Crystal  Space group  expt.  Method  Result
NbPt₃Si  P4/nmm  -  PET-MAD, harmonic, on a structure that the potential relaxed and DFT didn't  lowest optical phonon at Γ (negative if imaginary) by a learned potential 66 cm⁻¹; highest phonon at Γ without the LO shift by a learned potential 388 cm⁻¹; lowest phonon among the waves that double the cell (negative if imaginary) by a learned potential 35 cm⁻¹; most imaginary phonon (negative, or 0 if there is none) by a learned potential 0 cm⁻¹; top of the phonon spectrum by a learned potential 390 cm⁻¹; mean phonon frequency by a learned potential 170 cm⁻¹
K4FeTe3  P21/m  -  PET-OMat, harmonic, on a structure that the potential relaxed and DFT didn't  lowest optical phonon at Γ (negative if imaginary) by a learned potential 26 cm⁻¹; highest phonon at Γ without the LO shift by a learned potential 237 cm⁻¹; lowest phonon among the waves that double the cell (negative if imaginary) by a learned potential 14 cm⁻¹; most imaginary phonon (negative, or 0 if there is none) by a learned potential 0 cm⁻¹; top of the phonon spectrum by a learned potential 237 cm⁻¹; mean phonon frequency by a learned potential 90 cm⁻¹
Ga  R-3m  Ga (Cmce): highest zone-centre phonon = 246 cm⁻¹ (Raman scattering)  PET-MAD, harmonic, on a structure that the potential relaxed and DFT didn't  lowest optical phonon at Γ (negative if imaginary) by a learned potential 111 cm⁻¹; highest phonon at Γ without the LO shift by a learned potential 182 cm⁻¹; lowest phonon among the waves that double the cell (negative if imaginary) by a learned potential 24 cm⁻¹; most imaginary phonon (negative, or 0 if there is none) by a learned potential 0 cm⁻¹; top of the phonon spectrum by a learned potential 201 cm⁻¹; mean phonon frequency by a learned potential 119 cm⁻¹
N₅Ta₂V  C2/m  -  PET-MAD, harmonic, on a structure that the potential relaxed and DFT didn't  lowest optical phonon at Γ (negative if imaginary) by a learned potential -116 cm⁻¹; highest phonon at Γ without the LO shift by a learned potential 941 cm⁻¹; lowest phonon among the waves that double the cell (negative if imaginary) by a learned potential -116 cm⁻¹; most imaginary phonon (negative, or 0 if there is none) by a learned potential -116 cm⁻¹; top of the phonon spectrum by a learned potential 996 cm⁻¹
In₂N₂W  P6₃/mmc  -  PET-MAD, harmonic, on a structure that the potential relaxed and DFT didn't  lowest optical phonon at Γ (negative if imaginary) by a learned potential 21 cm⁻¹; highest phonon at Γ without the LO shift by a learned potential 752 cm⁻¹; lowest phonon among the waves that double the cell (negative if imaginary) by a learned potential 14 cm⁻¹; most imaginary phonon (negative, or 0 if there is none) by a learned potential 0 cm⁻¹; top of the phonon spectrum by a learned potential 752 cm⁻¹; mean phonon frequency by a learned potential 294 cm⁻¹
Ba₂BeO₅Sr₂  C2/m  -  PET-MAD, harmonic, on a structure that the potential relaxed and DFT didn't  lowest optical phonon at Γ (negative if imaginary) by a learned potential -18 cm⁻¹; highest phonon at Γ without the LO shift by a learned potential 771 cm⁻¹; lowest phonon among the waves that double the cell (negative if imaginary) by a learned potential -18 cm⁻¹; most imaginary phonon (negative, or 0 if there is none) by a learned potential -18 cm⁻¹; top of the phonon spectrum by a learned potential 801 cm⁻¹
As₄Ba₂La₂Ni  P2₁/c  -  PET-MAD, harmonic, on a structure that the potential relaxed and DFT didn't  lowest optical phonon at Γ (negative if imaginary) by a learned potential 22 cm⁻¹; highest phonon at Γ without the LO shift by a learned potential 262 cm⁻¹; lowest phonon among the waves that double the cell (negative if imaginary) by a learned potential 9 cm⁻¹; most imaginary phonon (negative, or 0 if there is none) by a learned potential 0 cm⁻¹; top of the phonon spectrum by a learned potential 262 cm⁻¹; mean phonon frequency by a learned potential 113 cm⁻¹
CsF₂₆InZr₆  P3m1  -  a learned potential, harmonic, on a structure that the potential relaxed and DFT didn't  lowest optical phonon at Γ (negative if imaginary) by a learned potential 39 cm⁻¹; highest phonon at Γ without the LO shift by a learned potential 642 cm⁻¹; lowest phonon among the waves that double the cell (negative if imaginary) by a learned potential 18 cm⁻¹; most imaginary phonon (negative, or 0 if there is none) by a learned potential 0 cm⁻¹; top of the phonon spectrum by a learned potential 676 cm⁻¹; mean phonon frequency by a learned potential 293 cm⁻¹
N₅U₃  P1̄  -  PET-OMat, harmonic, on a structure that the potential relaxed and DFT didn't  lowest optical phonon at Γ (negative if imaginary) by a learned potential 83 cm⁻¹; highest phonon at Γ without the LO shift by a learned potential 603 cm⁻¹; lowest phonon among the waves that double the cell (negative if imaginary) by a learned potential 48 cm⁻¹; most imaginary phonon (negative, or 0 if there is none) by a learned potential 0 cm⁻¹; top of the phonon spectrum by a learned potential 603 cm⁻¹; mean phonon frequency by a learned potential 290 cm⁻¹
ScIn5O4  P-3m1  -  PET-MAD, harmonic, on a structure that the potential relaxed and DFT didn't  lowest optical phonon at Γ (negative if imaginary) by a learned potential -16 cm⁻¹; highest phonon at Γ without the LO shift by a learned potential 592 cm⁻¹; lowest phonon among the waves that double the cell (negative if imaginary) by a learned potential -12 cm⁻¹; most imaginary phonon (negative, or 0 if there is none) by a learned potential -16 cm⁻¹; top of the phonon spectrum by a learned potential 592 cm⁻¹
YCoHfN3  Pnma  -  PET-OMat, harmonic, on a structure that the potential relaxed and DFT didn't  lowest optical phonon at Γ (negative if imaginary) by a learned potential 63 cm⁻¹; highest phonon at Γ without the LO shift by a learned potential 914 cm⁻¹; lowest phonon among the waves that double the cell (negative if imaginary) by a learned potential 42 cm⁻¹; most imaginary phonon (negative, or 0 if there is none) by a learned potential 0 cm⁻¹; top of the phonon spectrum by a learned potential 925 cm⁻¹; mean phonon frequency by a learned potential 333 cm⁻¹
AgO₅SmU  P2₁/c  -  PET-OMat, harmonic, on a structure that the potential relaxed and DFT didn't  lowest optical phonon at Γ (negative if imaginary) by a learned potential 16 cm⁻¹; highest phonon at Γ without the LO shift by a learned potential 752 cm⁻¹; lowest phonon among the waves that double the cell (negative if imaginary) by a learned potential 14 cm⁻¹; most imaginary phonon (negative, or 0 if there is none) by a learned potential 0 cm⁻¹; top of the phonon spectrum by a learned potential 760 cm⁻¹; mean phonon frequency by a learned potential 272 cm⁻¹
BiAlSe2F4  P1  -  PET-MAD, harmonic, on a structure that the potential relaxed and DFT didn't  lowest optical phonon at Γ (negative if imaginary) by a learned potential 10 cm⁻¹; highest phonon at Γ without the LO shift by a learned potential 712 cm⁻¹; lowest phonon among the waves that double the cell (negative if imaginary) by a learned potential 4 cm⁻¹; most imaginary phonon (negative, or 0 if there is none) by a learned potential 0 cm⁻¹; top of the phonon spectrum by a learned potential 753 cm⁻¹; mean phonon frequency by a learned potential 258 cm⁻¹
ScTa6Ge  Cmcm  -  PET-MAD, harmonic, on a structure that the potential relaxed and DFT didn't  lowest optical phonon at Γ (negative if imaginary) by a learned potential 26 cm⁻¹; highest phonon at Γ without the LO shift by a learned potential 216 cm⁻¹; lowest phonon among the waves that double the cell (negative if imaginary) by a learned potential 13 cm⁻¹; most imaginary phonon (negative, or 0 if there is none) by a learned potential 0 cm⁻¹; top of the phonon spectrum by a learned potential 221 cm⁻¹; mean phonon frequency by a learned potential 127 cm⁻¹
Sc2SnTe5  Cm  -  PET-MAD, harmonic, on a structure that the potential relaxed and DFT didn't  lowest optical phonon at Γ (negative if imaginary) by a learned potential 10 cm⁻¹; highest phonon at Γ without the LO shift by a learned potential 267 cm⁻¹; lowest phonon among the waves that double the cell (negative if imaginary) by a learned potential 4 cm⁻¹; most imaginary phonon (negative, or 0 if there is none) by a learned potential 0 cm⁻¹; top of the phonon spectrum by a learned potential 267 cm⁻¹; mean phonon frequency by a learned potential 112 cm⁻¹
Ge₃In₂N₄  C2/m  -  a learned potential, harmonic, on a structure that the potential relaxed and DFT didn't  lowest optical phonon at Γ (negative if imaginary) by a learned potential 5 cm⁻¹; highest phonon at Γ without the LO shift by a learned potential 953 cm⁻¹; lowest phonon among the waves that double the cell (negative if imaginary) by a learned potential -6 cm⁻¹; top of the phonon spectrum by a learned potential 966 cm⁻¹